## rhombohedral TaGaO2 in No. 166
HSE06 hybrid DFT results
calculated band gap: 0.0 eV

## orthorhombic TlPbI3 in No. 63, biaxially strained by +1.2% in the (001) plane
HSE06@PBE results
calculated band gap: 2.7 eV
experiment: unstrained TlPbI3 (Cmcm): band gap = 2.3 eV (indirect)

## orthorhombic ZnSiN2 in Pna21, +1.5% shear strain between [001] and [100]
HSEsol results
calculated band gap: 4.8 eV

## TaNb2Mo3 in I4/mmm, I4/mmm order with 67% unlike pairs
HSE06 hybrid DFT results
calculated band gap: 0.0 eV

## triclinic C12H12Br2Cl2AuN2 in No. 2, ε_[100] = +2.4%, uniaxial
r2SCAN+D3(BJ) results
calculated band gap: 0.0 eV

## CdI2-type SiS2 in P-3m1
DD-RSH-CAM results
calculated band gap: 2.5 eV

## CdPbCl6 in R-3
GLLB-SC results
calculated band gap: 2.5 eV

## tetragonal AuCuBi2O2S2 in No. 115, at the lattice parameters of AgCuBi2O2S2
GW (G0W0 from r2SCAN) results
calculated band gap: 0.7 eV

## monoclinic SeOCl2 in No. 11, at 2 GPa
HSE06+D3(BJ) results
calculated band gap: 3.6 eV

## orthorhombic Cu2CdSiSe2Te2 in No. 42
rev-vdW-DF2 results
calculated band gap: 0.2 eV

## trigonal VMo3S7Te in No. 156, at the lattice parameters of TaMo3S7Te
BEEF-vdW results
calculated band gap: 0.0 eV

## monoclinic Sr4MgZnSb4 in No. 8, biaxially strained by -1.5% in the (001) plane
evGW0@r2SCAN results
calculated band gap: 1.4 eV

## monoclinic FeCo3Pt in No. 11, biaxially strained by -0.75% in the (001) plane
HISS results
calculated band gap: 0.0 eV

## orthorhombic Ba2SnTeS6 in No. 31
HSE06 hybrid DFT results
calculated band gap: 1.4 eV

## rhombohedral NaTbTe2 in No. 166
PBE0-1/3 results
calculated band gap: 2.8 eV

## tetragonal Ca2B2SiO7 in No. 113
PBE0 results
calculated band gap: 8.4 eV

## tetragonal ScSb2O4Cl in No. 123
HSE06 hybrid DFT results
calculated band gap: 1.9 eV

## trigonal BaMn2F6 in No. 162, UUD spin structure
PBEsol+U results
calculated band gap: 3.3 eV

## YAl2GaN4 in Cmmm
DD-r2SCANH results
calculated band gap: 3.6 eV

## Ag8Al in I4/mmm, on the lattice of Ag8Pb
SOGGA11 results
calculated band gap: 0.0 eV

## rhombohedral HgCd3Se2Te2 in No. 160, biaxially strained by -3% in the (10-10) plane
r2SCANh results
calculated band gap: 0.7 eV

## tetragonal UNi5Al2 in No. 139
DFT (PBEsol) results
calculated band gap: 0.0 eV

## Sr3CaAg8 in C2, at 0.5 GPa
DFT (PBEsol) results
calculated band gap: 0.0 eV

## triclinic C22H18O2 in No. 2, at 2 GPa
DD-r2SCANH results
calculated band gap: 4.2 eV

## C16H12N8Te2 in P-1
HSE06+D3 results
calculated band gap: 2.8 eV

## orthorhombic PdS2 in No. 58, biaxially strained by +3.6% in the (100) plane
HSE06 hybrid DFT results
calculated band gap: 0.0 eV
experiment: unstrained PdS2 (Pbca): band gap = 0.7 eV

## tetragonal VMn2Ge in No. 123, biaxially strained by -2.4% in the (100) plane
OFR2 results
calculated band gap: 0.0 eV

## delafossite YCuO2 in No. 166
HSE06 hybrid DFT results
calculated band gap: 4.0 eV
experiment: YCuO2 (phase not stated): optical gap = 3.5 eV

## SrI2 in P63/mmc
AM05 results
calculated band gap: 2.0 eV

## tetragonal Ba2MoWO8 in No. 82
B1WC results
calculated band gap: 5.7 eV

## rhombohedral GeSnSTe in No. 160, shear strain of +3.6% between the [11-20] and [0001] directions
DFT-LDA results
calculated band gap: 0.3 eV

## monoclinic Ru2Hf2C3 in No. 12, at the lattice parameters of Cr2Hf2C3
DFT (PBEsol) results
calculated band gap: 0.0 eV